Calculated properties

We ran r2SCAN+rVV10 on Bi₂TiO₅ (space group Cmc2₁, #36) (remark: without LO-TO splitting) and found that its top zone-centre optical mode is 851 cm⁻¹.
We ran r2SCAN0 on PdB2O4 (space group I-42d) (remark: without LO-TO splitting) and found that its top zone-centre optical mode is 1224 cm⁻¹.
When schafarzikite-type zinc antimonite is calculated with HSE06 hybrid DFT (remark: without LO-TO splitting), the top zone-centre optical mode is 756 cm⁻¹. When ZnSb2O4 (P42/mbc) is measured, the highest zone-centre phonon is 676 cm⁻¹ (micro-Raman).
When ordered In₀.₈₇₅Al₀.₁₂₅As (space group F4̄3m, #216) is calculated with r2SCAN+rVV10 (remark: without LO-TO splitting), the top zone-centre optical mode is 322 cm⁻¹.
When La₃AlO₆ (space group Cmc2₁, #36) is calculated with r2SCANh (remark: without LO-TO splitting), the top zone-centre optical mode is 725 cm⁻¹.
We ran r2SCAN meta-GGA on AlTa₂O₆ (space group Cmmm, #65) (remark: without LO-TO splitting) and found that its top zone-centre optical mode is 852 cm⁻¹.
When La3Ga5SiO14 (space group P3) is calculated with r2SCANh (remark: without LO-TO splitting), the top zone-centre optical mode is 972 cm⁻¹.
We ran r2SCAN+rVV10 on BaSbTe₃ (space group P2₁2₁2₁, #19) (remark: without LO-TO splitting) and found that its top zone-centre optical mode is 158 cm⁻¹.